Calculated properties

When monoclinic Mg2O8SnWZn2 (space group C2/m) is calculated with PBEsol, the density of states within about 0.4 eV of the Fermi energy is 0.286 states/eV per atom.

We ran GAM on WMoRhRu (space group Pmmm) and found that its density of states within about 0.2 eV of the Fermi energy is 0.829 states/eV per atom, its ⟨vF⟩ is 5.249 10⁵ m/s, its unscreened plasma energy averaged over polarisation directions is 7.114 eV and its (ρλ)_avg over directions is 6.190 10⁻¹⁶ Ω m².

When rhombohedral AgBaCuSi (space group R3m) is calculated with vdW-DF, the formation energy per atom is -0.22 eV atom⁻¹.

When Ba2P (space group I4/mmm) is calculated with PBEsol, the lowest ω_opt(Γ) (< 0 if imaginary) is 18.45 cm⁻¹.

When orthorhombic C2Mg2ScSn2Ti3 (space group Fmmm) is calculated with SevenNet-0 (machine-learned potential), the transverse wave speed cT in a polycrystalline solid is 3.044 km s⁻¹ and the elastic Debye temperature θD is 400.6 K.

We ran optB88-vdW on ScInTe3 (space group P21/m) and found that its transverse wave speed cT in a polycrystalline solid is 1.540 km s⁻¹ and its elastic Debye temperature θD is 157.2 K.

When monoclinic Ge3MoSiW (space group Cm) (+0.5% axial strain in the [100] direction) is calculated with r2SCAN, the volume per atom is 14.7 Å³ per atom.

We ran MACE-MPA-0+D3(BJ) (machine-learned potential) on monoclinic SSeSi (space group P2_1) and found that its volume per atom is 24.9 Å³ per atom.

We ran r2SCAN on open-framework Si (Si24) (remark: without LO-TO splitting) and found that its ω_max(Γ) is 536 cm⁻¹. In experiments on Si (diamond cubic, Fd-3m), the highest zone-centre phonon is 520 cm⁻¹ (single crystal, micro-Raman).

When Ga3AlP2Sb2 (space group Cmm2) (+4.5% uniaxial strain along [001], other dimensions held) is calculated with HSE06, the computed Eg is 0.75 eV.

When trigonal CdS3Te3Zn5 (space group P3m1) is calculated with r2SCAN, the volume per atom is 24.9 Å³ per atom.

When ScNiAl2 (space group P4/mmm) is calculated with PBEsol, the volume per atom is 15.3 Å³ per atom.